Experimentally, SiO2 (P3121) has a volume of 12.58 Å³/atom (diffraction). When SiO2 in P2/m is calculated with r²SCAN+rVV10, the volume is 14.7 Å³ per atom.
We ran DFT-r2SCAN on CdZnGe2N4 in I-4, No. 82 and found that its formation energy per atom is -0.17 eV per atom.
When RaBe2As2 in I4/mmm, No. 139 is calculated with r²SCANh, the net magnetic moment μ is 0.00 Bohr magnetons per atom.
When LiSi2N3 in Cmc21 is calculated with DFT (LDA), the net magnetic moment μ is 0.00 Bohr magnetons per atom.
We ran r²SCAN+rVV10 on Ca2ZrTe4 in Pbam and found that its volume is 32.2 Å³ per atom.
We ran DFT-r2SCAN on a neutral Y vacancy defect (v_{Y}) in Y2Os3BeSi4 in P-4m2, No. 115 (in the yttrium-rich limit) and found that its E_f is 4.66 eV.
We ran DFT-r2SCAN on the (011) surface plane of Pt5Si3 in Pbam, No. 55 (remark: perhaps lowered by a distortion) and found that its γ_surf is 1.17 J/m2.
We ran DFT-PBEsol on CeThO4 in R-3m, No. 166 and found that its formation energy per atom is -3.72 eV per atom.